BaSn₅Te₆ [#12] by DD-r²SCANH -> calculated widest gap near the Fermi level 0.857 eV, calculated gap between filled and empty levels 0.857 eV
Na3TaS4 [I-42m], Ru substituting for Ta, 1 in 5 by r2SCAN (remark: doubtful) -> calculated widest gap near the Fermi level 0.753 eV
LaYTiO5 [P1], neutral Ti vacancy, 32-atom cell by HSE06 -> calculated widest gap near the Fermi level 2.213 eV, calculated gap between filled and empty levels 2.213 eV, net spin moment of the cell 4 μB, largest spin moment on one atom 1.171 μB
AgAlSe2O8 [C2/m], Ta substituting for Se, 1 in 8 by r2SCAN -> calculated widest gap near the Fermi level 2.231 eV, calculated gap between filled and empty levels 0.000 eV
ordered CdSe₀.₇₅Te₀.₂₅ [#7], S_{Se} defect (site 1 of 3), on 1 of 12 sublattice sites by r2SCAN -> calculated widest gap near the Fermi level 0.984 eV, calculated gap between filled and empty levels 0.984 eV
langasite-type Ba₃Ga₃Si₂NbO₁₄, Y_{Ba} defect, on 1 of 6 sublattice sites by HSE06 -> calculated widest gap near the Fermi level 5.000 eV, calculated gap between filled and empty levels 0.000 eV
BiTaO₄ (bismuth orthotantalate) [#2], Ni_{Bi} defect (site 2 of 2), 12.5% Ni-doped by PBEsol (remark: doubtful) -> calculated widest gap near the Fermi level 1.238 eV [observed: undoped BiTaO4 (P-1): band gap 3.06 eV (powder, UV-vis diffuse reflectance)]
AgHS [#12], neutral V_{S} defect, calculated in a cell of 24 atoms by HSE06 -> calculated widest gap near the Fermi level 2.308 eV, calculated gap between filled and empty levels 2.308 eV
Sr₂H₃NO₆ [#189], P_{N} defect, 16.7% P-doped by r2SCAN -> calculated widest gap near the Fermi level 3.417 eV, calculated gap between filled and empty levels 3.417 eV
VPtSe₄, P_{Se} defect (site 3 of 4) in a sheet, 3.12% P-doped by HSEsol -> calculated widest gap near the Fermi level 1.042 eV, calculated gap between filled and empty levels 1.042 eV, net spin moment of the cell 7 μB, largest spin moment on one atom 1.334 μB
Ga3Al2P3Sb2 [Cm], Ge substituting for P (site 2 of 2), 1 in 9 by HSE06 -> calculated widest gap near the Fermi level 0.835 eV, calculated gap between filled and empty levels 0.000 eV
Rb2NaAsF6 [Fm-3m], neutral As vacancy, 40-atom cell by r2SCAN -> calculated widest gap near the Fermi level 3.092 eV, calculated gap between filled and empty levels 0.805 eV
GeSi₂N₄ [#11], Sn_{Si} defect (site 1 of 2), on 1 of 8 sublattice sites by GW (G0W0@r²SCAN) -> calculated widest gap near the Fermi level 5.103 eV, calculated gap between filled and empty levels 5.103 eV
thiospinel Sc₂MnS₄, neutral V_{S} defect, calculated in a cell of 28 atoms by HSE06 (remark: not the ground state; doubtful: the moment doesn't fit the electron count, so bands are partly filled on this k-mesh) -> calculated widest gap near the Fermi level 1.939 eV, calculated gap between filled and empty levels 0.000 eV, net spin moment of the cell 19 μB, largest spin moment on one atom 4.470 μB
Al₂Ge₂O₇ [#11] by HSE06 -> calculated widest gap near the Fermi level 5.000 eV, calculated gap between filled and empty levels 5.000 eV
Ag₃AsS₄ (silver tetrathioarsenate) [#31], Nb_{Ag} defect (site 2 of 2), on 1 of 12 sublattice sites by PBEsol -> calculated widest gap near the Fermi level 0.463 eV, calculated gap between filled and empty levels 0.138 eV